DFT results

Q: What does DFT (PBEsol) give for InGa₂As₃ (P6₃mc, #186)?
A: The bulk modulus is 63 GPa.

Task: estimate the DFT (LDA) result for YSc₂GaN₄ (I4/mmm, #139).
Answer: bulk modulus 207 GPa

Task: estimate the MACE-MPA-0 (machine-learned potential) result for NiAg₁₁Sn₃Sb (Pm, #6).
Answer: bulk modulus 68 GPa

Q: What does SevenNet-l3i5 (machine-learned potential) give for Ta₃Nb₄VN₈ (Cm, #8)?
A: The bulk modulus is 305 GPa.

Measurements on Pd (Fm-3m) find a bulk modulus of 190 GPa (298 K).
Task: estimate the DFT (PBEsol) result for fcc Pd.
Answer: bulk modulus 204 GPa

Q: What does DFT (PBEsol) give for CsSnClI₂ (Pmmm, #47)?
A: The bulk modulus is 19 GPa.

Task: estimate the MACE-MPA-0+D3(BJ) (machine-learned potential) result for SnGe₂SiO₈ (Pmmm, #47).
Answer: bulk modulus 219 GPa

Q: What does DFT (PBE) give for TiW₂ (I4/mmm, #139)?
A: The bulk modulus is 213 GPa.

Q: What does MACE-MPA-0 (machine-learned potential) give for Ba₂TaZrO₆ (P4/mmm, #123)?
A: The bulk modulus is 152 GPa.

Task: estimate the PET-MAD-S 1.6 (machine-learned potential) result for Tl2BrI (P4/mmm).
Answer: bulk modulus 20 GPa

Q: What does PET-OMat-S (machine-learned potential) give for Cu₃NbS₂Te₂ (Cmm2, #35)?
A: The bulk modulus is 65 GPa.

Q: What does DFT (r2SCAN) give for RuAl₂ (I4/mmm, #139)?
A: The bulk modulus is 185 GPa.

Q: What does r2SCAN+rVV10 give for CoMo (Pm-3m) (remark: not the ground state; doubtful)?
A: The bulk modulus is 243 GPa.

Q: What does DFT (PBEsol) give for Sc₃GaC (Pm3̄m, #221)?
A: The bulk modulus is 108 GPa.

Q: What does PET-OMat-S (machine-learned potential) give for WNbAl₆ (P4/mmm, #123)?
A: The bulk modulus is 131 GPa.

Q: What does SevenNet-0 (machine-learned potential) give for Pb₃MgO₄ (P4/mmm, #123) (remark: doubtful: the cell is unstable against strain in DFT)?
A: The bulk modulus is 45 GPa.

As measured, AgInTe2 (chalcopyrite, I-42d) has a bulk modulus of 29.6 GPa.
Task: estimate the DFT (PBEsol) result for AgInTe2 (P4/mmm).
Answer: bulk modulus 61 GPa

Q: What does MACE-MPA-0 (machine-learned potential) give for MnCoPtCu (Pmmm, #47)?
A: The bulk modulus is 179 GPa.

Task: estimate the MACE-MPA-0 (machine-learned potential) result for MgCaO₂ (Pmn2₁, #31).
Answer: bulk modulus 83 GPa

Q: What does DFT (PBEsol) give for Al₄N₃P (P4̄3m, #215)?
A: The bulk modulus is 155 GPa.

Task: estimate the PET-OMat-S+D3(BJ) (machine-learned potential) result for Pd3Nb2Te8 (Pbam).
Answer: bulk modulus 42 GPa

Q: What does PET-OMat-S (machine-learned potential) give for MgCdCu2O4 (Pm)?
A: The bulk modulus is 102 GPa.

In experiments on unstrained AlAs (zincblende, F-43m), the bulk modulus is 77 GPa.
Q: What does revPBE+D3(BJ) give for AlAs (Fm3̄m, #225) (in the AlP lattice)?
A: The bulk modulus is 164 GPa.

Experimentally, unstrained CdS (P63mc) has a bulk modulus of 62 GPa.
Task: estimate the PET-OMat-S (machine-learned potential) result for CdS (P6₃mc, #186) (in the HgS lattice).
Answer: bulk modulus 46 GPa

Q: What does vdW-DF2 give for ZnSiN₂ (R3̄m, #166)?
A: The bulk modulus is 184 GPa.

Task: estimate the DFT (PBEsol) result for SrCaHf2O6 (Fm-3m).
Answer: bulk modulus 172 GPa

Task: estimate the MACE-MPA-0+D3(BJ) (machine-learned potential) result for AgLiS (Cmcm, #63).
Answer: bulk modulus 30 GPa

Task: estimate the DFT (PBE) result for SnSiO₄ (Pnc2, #30).
Answer: bulk modulus 105 GPa

Q: What does PET-OMAD-S (machine-learned potential) give for Bi₃InSeTe₅ (Cm, #8)?
A: The bulk modulus is 32 GPa.

Q: What does SevenNet-0 (machine-learned potential) give for KBiHf₂O₆ (P4/mmm, #123)?
A: The bulk modulus is 165 GPa.

Q: What does PBE+D3(BJ) give for Sn₂P (I4₁/amd, #141)?
A: The bulk modulus is 63 GPa.

Experiment gives ScN (Fm-3m) a bulk modulus of 221 GPa (powder, synchrotron XRD in a diamond anvil cell to 53.9 GPa).
Q: What does vdW-DF2 give for rock-salt ScN (Fm3̄m, #225)?
A: The bulk modulus is 176 GPa.